DFT results

We ran r2SCAN+rVV10 on Cs3 Se8 Th1 U3 (R-3m) and found that its atomic volume is 36.0 Å³/atom.
We ran r2SCAN+rVV10 on Ge5SbTe7 (Cm) and found that its atomic volume is 28.1 Å³/atom.
When In1 Sc2 Te6 Tl3 (C2/m) is calculated with r2SCAN+rVV10, the atomic volume is 31.6 Å³/atom.
We ran r²SCAN on Pd4 Y1 (Imma) and found that its atomic volume is 17.0 Å³/atom.
When Ba1 Mn1 P2 Se8 (P-3) is calculated with r2SCAN+rVV10, the atomic volume is 24.5 Å³/atom.
When Cu1 Hf2 Zn1 (Amm2) is calculated with r²SCAN, the atomic volume is 17.5 Å³/atom.
When Ba5 O1 S1 Sb2 (P4/mmm) is calculated with r2SCAN+rVV10, the atomic volume is 36.1 Å³/atom.
When Cu1 Pu1 Rb1 Te3 (Cmcm) is calculated with r2SCAN+rVV10, the atomic volume is 32.8 Å³/atom.
We ran r2SCAN+rVV10 on N1 Se1 Ta1 (R-3m) and found that its atomic volume is 16.5 Å³/atom.
We ran r²SCAN on Hf1 Mo6 Ta5 (Immm) and found that its atomic volume is 16.9 Å³/atom.
When PdAu2Bi (P4/mmm) is calculated with r²SCAN, the atomic volume is 19.7 Å³/atom.
When Cl8 Ga2 Hg1 Sn1 (R-3m) is calculated with r2SCAN+rVV10, the atomic volume is 28.3 Å³/atom.
When Ca1 In1 Se3 Tl1 (Cmcm) is calculated with r2SCAN+rVV10, the atomic volume is 29.1 Å³/atom.
We ran r2SCAN+rVV10 on As1 Cs1 Na1 Rb1 (P-3m1) and found that its atomic volume is 37.1 Å³/atom.
We ran r²SCAN on Co1 Fe1 Pt1 Ta1 (Pmmm) and found that its atomic volume is 13.4 Å³/atom.
We ran r²SCAN on Bi1 F8 Hg2 K1 (Pmmm) and found that its atomic volume is 15.3 Å³/atom.
When Ca2 Ir5 Si4 (Fmmm) is calculated with r²SCAN, the atomic volume is 17.3 Å³/atom.
When Ba1 In1 Pd1 Zn1 (R3m) is calculated with r²SCAN, the atomic volume is 26.9 Å³/atom.
We ran r²SCAN on La2 Mg1 O8 Ru1 Sr2 (P4/mmm) and found that its atomic volume is 13.6 Å³/atom.
We ran r²SCAN on Zr6MnBi2 (P-62m) and found that its atomic volume is 22.7 Å³/atom.
When Al3 Y1 Zr5 (P63/mcm) is calculated with r²SCAN, the atomic volume is 21.3 Å³/atom.
When ordered Mg0.75Zn0.25Pd3 (P4/mmm) is calculated with r²SCAN, the atomic volume is 15.0 Å³/atom.
When Cl6 In1 Mn1 (C2) is calculated with r2SCAN+U+rVV10, the atomic volume is 24.7 Å³/atom.
When NbTe2 (P-6m2) is calculated with r2SCAN+rVV10, the atomic volume is 27.5 Å³/atom. Experiment gives NbTe2 (C2/m) a volume of 26.20 Å³/atom (diffraction).
When Ag1 In1 Ni1 Pd1 (F-43m) is calculated with r²SCAN, the atomic volume is 15.6 Å³/atom.
When C2 Hf2 Nb1 (C2/c) is calculated with r²SCAN, the atomic volume is 14.4 Å³/atom.
When La3MgPt (C2/m) is calculated with r²SCAN, the atomic volume is 30.6 Å³/atom.
When CaScPu2O8 (Pmmn) is calculated with r²SCAN, the atomic volume is 13.9 Å³/atom.
We ran r²SCAN on Br2 Cu2 O6 Pb1 Se2 (Cmcm) and found that its atomic volume is 17.9 Å³/atom.
We ran r2SCAN+rVV10 on C10H13NO3 (P-1) and found that its atomic volume is 8.6 Å³/atom.
When Au1 C1 Hf3 (Cmcm) is calculated with r²SCAN, the atomic volume is 17.4 Å³/atom.
We ran r2SCAN+rVV10 on TaNb3Se8 (Pm) and found that its atomic volume is 22.4 Å³/atom.